How well do first-principles methods describe Fe2Ge3 (P-4c2)?

### Lattice constant a
| source | value | notes |
|---|---|---|
| DFT-PBEsol | 5.467 Å | calculated |
| r2SCAN+rVV10 | 5.547 Å | calculated |
| rev-vdW-DF2 | 5.508 Å | calculated |
| DFT-r2SCAN | 5.486 Å | calculated |
| r2SCAN0 | 5.759 Å | calculated |
| AM05 | 5.459 Å | calculated |
| DFT-HSE06 | 5.725 Å | calculated |
| vdW-DF2 | 5.737 Å | calculated |
| PBE0 | 5.693 Å | calculated |
| DFT (LDA) | 5.418 Å | calculated |
| DFT-PBE | 5.54 Å | calculated |
| optB86b-vdW | 5.504 Å | calculated |
| r2SCAN+D4 | 5.547 Å | calculated |
| optB88-vdW | 5.536 Å | calculated |
| measured | 5.599 Å | single crystal, 298 K, single-crystal X-ray diffraction |
| measured | 5.585 Å | - |

### Lattice constant c
| source | value | notes |
|---|---|---|
| vdW-DF-cx | 8.87 Å | calculated |
| revPBE | 9.05 Å | calculated |
| MS2 | 8.911 Å | calculated |
| DFT-HSE06 | 9.111 Å | calculated |
| r2SCAN+rVV10 | 8.983 Å | calculated |
| r2SCAN+D3 | 8.96 Å | calculated |
| DFT-PBEsol | 8.848 Å | calculated |
| DFT-r2SCAN | 8.887 Å | calculated |
| vdW-DF3-opt2 | 8.939 Å | calculated |
| DFT-PBE | 8.983 Å | calculated |
| DFT (LDA) | 8.777 Å | calculated |
| RPBE | 9.077 Å | calculated |
| PBE0 | 9.103 Å | calculated |
| r2SCANh | 9.073 Å | calculated |
| measured | 8.94 Å | - |